Computed values

[r²SCAN] W24HfO50 [P3]: shear modulus G = 137 GPa, Young's modulus E = 347 GPa
[r²SCAN] Nd2B5C3 [Amm2]: electrical resistivity of a square nanowire 8 nm wide at 300 K (r2SCAN) = 42.0 μΩ cm
[r²SCAN] Ga3LiSb2S2 [P-4m2]: shear modulus G = 28 GPa, Young's modulus E = 70 GPa
[r²SCAN+rVV10] Zn2Mg2SrBaP4 [P-3m1]: shear modulus G = 45 GPa, Young's modulus E = 109 GPa
[r²SCAN0] Hg11Ca9O20 [P-1]: theoretical band gap = 4.87 eV
[Boltzmann equation in PET-MAD, on a structure that the potential relaxed and DFT didn't] GaLiO2 [R-3m], temperature: 300: average κ_L at 300 K (MLIP, BTE) = 9.87 W m⁻¹ K⁻¹, κ_ph at 300 K along the most thermally conductive direction, from the BTE using a machine learning potential (MLP) = 11.97 W m⁻¹ K⁻¹, LTC in the most thermally resistive direction at 300 K from the phonon Boltzmann equation with MLIP force constants = 5.68 W m⁻¹ K⁻¹, ratio of maximum to minimum directional lattice thermal conductivity at 300 K from the Boltzmann transport equation with a machine learning interatomic potential = 2.11, directionally averaged lattice thermal conductivity κ_L of the isotopically pure crystal at 300 K from the phonon BTE with an ML potential = 9.99 W m⁻¹ K⁻¹, mean ratio of phonon linewidth to phonon frequency at 300 K from the Boltzmann equation with MLIP force constants = 3.80 %; vs expt.: GaLiO2 (Pna21): thermal conductivity = 17 W/(m K) (single crystal, 295 K, 3-omega)
[r²SCAN] Os3Tc2C [P-3m1]: magnetization M = 0.00 μB per atom
[r²SCAN+U] β-CrPO4 [Cmcm], (112) surface: E_vac − E_VBM = 7.34 eV
[r²SCAN+rVV10] Zn2Hg2BaS5 [P2221]: ΔE_f = -0.93 eV/atom
[r²SCAN+U] Mo2O3 [P6322]: maximum on-site magnetic moment = 1.68 μ_B, spontaneous magnetization = 0.00 T, energy by which FM order is favored over the best competing order = -401 meV per magnetic atom
[r²SCAN] Al2CaO4 [P63mc]: low-frequency dielectric constant = 5.0
[r²SCAN] Sc3Si5 [P-62m]: ρ = 3.42 g/cm3, formation energy with respect to competing phases = 26 meV atom⁻¹, crystal binding energy relative to isolated atoms = 5.05 eV/atom, density of states at the Fermi level = 0.40 per eV per atom
[r²SCAN] ordered Mg3As0.5P1.5 [Ia-3]: ρ = 2.35 g/cm3, formation energy with respect to competing phases = 2 meV atom⁻¹, crystal binding energy relative to isolated atoms = 3.14 eV/atom
[HSE06] BeAl4S7 [Cc]: κ_L along the highest-κ_L direction (BTE, HSE06, 300 K) = 11.38 W m⁻¹ K⁻¹
[r²SCAN] MoScC2 [P63/mmc], (10-14) face: E_vac − E_F = 3.80 eV
[r²SCAN] TlCs2Ge3F9 [P1]: maximum thickness-mode coupling k_t² for longitudinal bulk acoustic waves = 2.2 %, largest d_33 over all crystal orientations = 12.3 pC/N, largest e_33 over all crystal orientations = 0.22 C/m², maximum effective transverse piezoelectric coefficient e31,f = 0.16 C/m², largest g_33 over all crystal orientations = 139.1 mV m/N, maximum piezoelectric energy-harvesting FOM (e31,f)²/(ε_0ε_r) = 0.5 GPa
[r²SCAN+rVV10] BiHgCaNa [F-43m]: average volume per atom = 27.4 A^3/atom
[HSE06+D3] SnPtSe4 [P2/c]: magnetization M = 0.00 μB per atom
[r²SCAN] MoLiN2 [P63/mmc]: RMS Fermi velocity v_F,rms = 3.38 10⁵ m/s, plasma frequency along the a axis = 4.66 eV, intraband plasma frequency for b-axis polarisation = 4.66 eV, c-axis plasma energy ħω_p = 3.14 eV
[r²SCAN] ReCoN2 [P63/mmc]: average volume per atom = 9.6 A^3/atom
[r²SCAN+rVV10] AlInAuAgTe4 [I-4]: ΔE_f = -0.31 eV/atom
[Boltzmann equation in r²SCAN+rVV10] Sn3In10Tl2Te19 [C2]: proportion of κ_lat due to interband phonon tunnelling at 300 K (r2SCAN with vdW interactions) = 40 %, max-to-min anisotropy ratio of the phonon thermal conductivity at 300 K from r²SCAN BTE calculations = 1.45, smallest principal value of the lattice thermal conductivity tensor at 300 K from the Boltzmann transport equation with r²SCAN = 0.22 W m⁻¹ K⁻¹, mean phonon Γ/ω (r2SCAN+vdW, 300 K) = 2.8 %, average lattice thermal conductivity at 300 K from the Boltzmann transport equation with r2SCAN = 0.25 W m⁻¹ K⁻¹
[the Boltzmann equation for a metal (on r²SCAN's electron-phonon coupling, with PBEsol's spin-orbit correction)] TlHf2C MAX phase, spin-orbit: if heavy: ρ_ph(300 K) from r2SCAN with any SOC correction = 13.02 μΩ cm, minimum over directions of the phonon-limited resistivity ρ at 300 K (r2SCAN, with SOC correction if any) = 9.19 μΩ cm, r2SCAN electrical resistivity anisotropy ratio (max/min, including any SOC correction) = 8.51, r2SCAN electron mean free path at 300 K, including any spin-orbit correction = 17.5 nm, Drude relaxation time at 300 K = 23.3 fs, r2SCAN square-wire resistivity ρ (w = 8 nm, T = 300 K, any SOC correction included) = 19.9 μΩ cm
[PBEsol] AlGaNb2Ti4H2 [Amm2]: magnetization M = 0.00 μB per atom